Simulation summary

Calculations on a freestanding sheet of YTeI with DFT (r2SCAN) yield an electron band mass of 0.72 m0. With PBEsol+D3(BJ)-ATM, we obtain for thorianite (thoria) (under biaxial strain of +2% in the (001) plane) a low-frequency dielectric constant of 21. As measured, unstrained ThO2 (Fm-3m) has a static permittivity of 18.9 (low-frequency dielectric measurement). With DFT (PBE), we obtain for PdPtSi2 (Pmn21) (+3% biaxial strain in the (001) plane) a volume per atom of 16 Å^3/atom. With DFT (PBEsol), we obtain for HfGe (Fm-3m) a second-order elastic constant C44 of 23.35 GPa, a ν_H of 0.322, a longitudinal acoustic velocity (polycrystalline average) of 4.251 km s⁻¹, an aggregate shear-wave velocity V_S of 2.178 km s⁻¹ and a Debye temperature from elastic constants of 270.0 K. With DFT (r2SCAN), we obtain for rutile magnesium fluoride (P4₂/mnm, no. 136) a volume per atom of 11 Å^3/atom. Experiment gives it a volume of 10.73 Å³/atom (diffraction). Calculations on Al₂GaAs₃ (I4̄m2, no. 119) with GFN1-xTB (tight binding) yield a volume per atom of 22 Å^3/atom. Calculations on SrAu₂ (P6/mmm, no. 191) with PBE+D3(BJ) yield an incompressibility of 58 GPa. Calculations on TiZrO₄ (P4̄m2, no. 115) with vdW-DF-cx yield a volume per atom of 11 Å^3/atom. With DFT (PBE), we obtain for Mn₂SeTe (P6̄m2, no. 187) ((112̄0) biaxial strain, ε_∥ = +1%, ε_⊥ = 0) an average nearest-neighbor distance ⟨d_NN⟩ of 2.746 Å, a shortest center-to-vertex distance in the Te coordination polyhedron of 2.845 Å and a first-shell Te bond distance (max.) of 2.853 Å. With PET-OMAD-S (machine-learned potential), we obtain for 3C-germanium carbide (uniaxial ε_[111] = +3.6%, ε_⊥ = 0) a softest optical mode frequency at q = 0 (negative if unstable) of 605.9 cm-1. Calculations on Sr₂NbSnO₆ (P4/m, no. 83) with MACE-MPA-0 (machine-learned potential) (remark: without LO-TO splitting) yield a top zone-centre optical mode of 553 cm-1. Calculations on Zn₅S₄Se (R3m, no. 160) (6 GPa) with DFT (PBEsol) yield a volume per atom of 19 Å^3/atom. Calculations on CdZnO₂ (P3m1, no. 156) ((0001) biaxial strain, ε_∥ = +4.5%, ε_⊥ = 0) with DFT (PBE) yield an average nearest-neighbor distance ⟨d_NN⟩ of 2.096 Å, a shortest center-to-vertex distance in the Cd coordination polyhedron of 2.226 Å and a first-shell Cd bond distance (max.) of 2.284 Å. Calculations on SiGe₃O₈ (C2, no. 5) with DFT (PBEsol) yield a calculated minimum direct band gap of 3.740 eV. With LDA+U, we obtain for a freestanding sheet of SbNbC₂ (constrained to the SbVC₂ lattice) (remark: doubtful) an electron affinity (EA) of 5.7 eV. Calculations on Mn₆ZnGeC₂ (P4/mmm, no. 123) (+4.5% shear deformation between [100] and [001]) with PET-OMat-S (machine-learned potential) yield a strain energy per atom of 3.863 meV per atom and a shear stress of 2.463 GPa. Calculations on zinc metasilicate ilmenite with vdW-DF2 (remark: doubtful: it includes the strain energy of another functional's geometry) yield an energy per atom referenced to the Imm2 structure of -70.45 meV per atom. With DFT (PBE), we obtain for La₂YScO₆ (Pm, no. 6) an electron band mass of 0.66 m0. With SCAN, we obtain for NiCuAl (I4mm) (+1% biaxial strain in the (100) plane) a calculated band-gap energy of 0.0 eV. Calculations on CdMnVO₄ (Cmcm, no. 63) with PBE+U yield a maximum local spin moment of 4.540 μ_B. With SevenNet-0 (machine-learned potential), we obtain for NaLaZr₂O₆ (Imm2, no. 44) (under biaxial strain of +3.6% in the (001) plane) a strain energy per atom of 23.55 meV per atom and a mean in-plane stress σ_∥ (positive = tensile) of 7.165 GPa. Calculations on SnSiGe₂O₈ (P2/m, no. 10) with rigid-ion Morse (force field) (remark: without LO-TO splitting) yield a top zone-centre optical mode of 957 cm-1. With DFT (r2SCAN), we obtain for RuCo (P3m1, no. 156) (remark: doubtful) a volume per atom of 12 Å^3/atom. Calculations on tetragonal PbTiO3 (P4mm) (+1% biaxial strain in the (001) plane) with DFT (PBE) yield a strain along the (001) plane normal of -2.199 %.